[DFT-LDA] Cu2Sb-type MnAlGe [P4/nmm], (001) surface, 11.7 Å film: work function = 4.73 eV
[DFT (PBE)] Hf₂ZrSe₆ [P3̄m1], chlorine-for-selenium substitution (site 2 of 3), 1 out of 24 (remark: doubtful): net spin moment of the cell = 0.000 μB, largest spin moment on one atom = 0.000 μB
[DFT (PBEsol)] ZrGeO4 [I41/a], (001) surface, 5.3 Å film: surface energy = 1.06 J/m²
[PET-OMat-S (machine-learned potential)] Y3Si2I [P-3m1], (11-20) surface, 6.2 Å film: surface energy = 1.05 J/m²
[r2SCAN+D3(BJ)] 1T-HfSe₂: lattice constant a = 3.749 Å, lattice constant c = 6.235 Å; vs measured: a = 3.75, c = 6.16 Å (X-ray diffraction)
[LDA (VWN)] Mo [Im-3m], (110) surface, 4.5 Å film: density of states within about 0.2 eV of the Fermi level = 1.065 states/eV per atom
[DFT-LDA] RuCo₂ [P3̄m1], (0001) surface, d_slab = 12.5 Å: density of states within about 0.2 eV of the Fermi level = 1.691 states/eV per atom, spin polarisation near the Fermi level = -23.67 %, largest spin moment on one atom = 1.447 μB
[r2SCAN meta-GGA] InGaAlP₃ [Imm2] (remark: doubtful): electron effective mass = 0.37 electron masses
[r2SCAN meta-GGA] FeNiB [Fmmm], (1 1 0) surface, d_slab = 7.1 Å (remark: doubtful): work function = 4.45 eV
[TPSS] RuCo₂PtAl₄ [Cmmm], neutral antisite cobalt on the platinum sublattice, biaxially strained by -1.5% in the (001) plane (tetragonal {100}), cell of 32 atoms: density of states within about 0.4 eV of the Fermi level = 0.350 states/eV per atom
[DFT (PBE)] ScCl3 [R-3], neutral Sc vacancy, under +1.5% of biaxial strain in the (0001) plane, 32-atom cell: net spin moment of the cell = 3 μB, largest spin moment on one atom = 0.508 μB
[r2SCANh] SnGeSiN₄ [Cc], niobium-for-tin substitution, 1 out of 4 (remark: doubtful: the moment doesn't fit the electron count, so bands are partly filled on this k-mesh): calculated widest gap near the Fermi level = 2.065 eV, calculated gap between filled and empty levels = 0.000 eV, net spin moment of the cell = 0.750 μB, largest spin moment on one atom = 0.566 μB
[RPBE] InGaAsSb [R3m], (112̄0) surface, d_slab = 8.5 Å: ionization energy = 4.54 eV
[HSE06 hybrid DFT] rhombohedral CrCl₃, sheet, thickness 1 layer: calculated band gap = 4.04 eV; vs measured: CrCl3 (2D monolayer of edge-sharing CrCl6 octahedra, R-3): band gap = 2.68 eV (monolayer, film, 4.3 K, scanning tunnelling spectroscopy)
[PBE+D3(BJ)] Sb₄Se₃Te₃ [Pmn2₁] (remark: doubtful: the k-points may have missed a band edge, or a crossing of bands): electron effective mass = 0.17 electron masses
[r2SCAN meta-GGA] Pt: density of states within about 0.4 eV of the Fermi level = 1.425 states/eV per atom, Drude plasma energy (mean over directions) = 9.039 eV, resistivity times mean free path, ρλ (mean over directions) = 3.538 10⁻¹⁶ Ω m²; vs measured: plasma energy = 5.15 eV (Drude fit by eye to infrared optical constants)